Calculated properties

## Cd1 Mg1 Se4 Zn2 in Pm, monoclinic
PET-MAD-S 1.6+D3(BJ) (machine-learned potential) results
Voigt–Reuss–Hill shear modulus: 20.71 GPa
Hill-averaged Young's modulus: 55.21 GPa

## AlN (aluminum nitride) in Pa-3, cubic
DFT-PBEsol results
c44: 100.7 GPa

## Ta2O5 (tantalum pentoxide) in I4/mmm, tetragonal
HSE06@PBE results
theoretical min. direct gap: 3.439 eV
expt.: Ta2O5 (Amm2): band gap = 4.0 eV (powder, diffuse reflectance)

## CdCl2 (cadmium chloride) in Pnnm, orthorhombic
DFT-PBEsol results
low-frequency dielectric constant: 12

## Ga2 N5 Sc2 Y1 in Imm2, orthorhombic, +1.6% uniaxial strain along [001]
DFT-r2SCAN results
unit-cell parameter a: 3.165 Å
lattice parameter b: 4.542 Å
c-axis length: 16.02 Å
density ρ: 5.600 g cm⁻³
average nearest-neighbor distance ⟨dNN⟩: 2.177 Å
minimum first-shell coordination distance d_min of Y: 2.273 Å

## In1 La2 Ni2 in P4/mbm, tetragonal
DFT-r2SCAN results
V/N: 23 Å³/atom

## NaLaHf2O6 in Cmmm
HSEsol results
theoretical min. direct gap: 4.738 eV

## Bi3 La4 Sb1 in Pm-3m, cubic
DFT-PBE results
remark: doubtful
Voigt–Reuss–Hill shear modulus: 21.59 GPa
Hill-averaged Young's modulus: 55.94 GPa
c11: 109.0 GPa
c12: 13.91 GPa
c44: 11.92 GPa
VRH Poisson's ratio: 0.295

## Ge1 Sb2 Se1 Te3 in Cm, monoclinic, -2% biaxial strain in the (010) plane
rev-vdW-DF2 results
V/N: 29 Å³/atom

## Cd1 Pb1 S1 Se1 in P6_3mc, hexagonal, -1.5% uniaxial strain along [0001]
DFT-HSE06 results
theoretical energy band gap: 1.8 eV

## Ga1 In3 Se3 Te1 in Pm, monoclinic, -0.75% biaxial strain in the (001) plane
PBE+D3(BJ) results
remark: doubtful: the gap is so narrow that the bands may be inverted
directionally averaged hole effective mass (harmonic mean): 0.102 m_e

## CaTiO3 (calcium titanate) in Amm2, orthorhombic
DFT-HSE06 results
theoretical min. direct gap: 4.572 eV
expt.: CaTiO3 (orthorhombic perovskite, Pnma): smallest direct gap = 3.5 eV (Gamma-Gamma, approximate)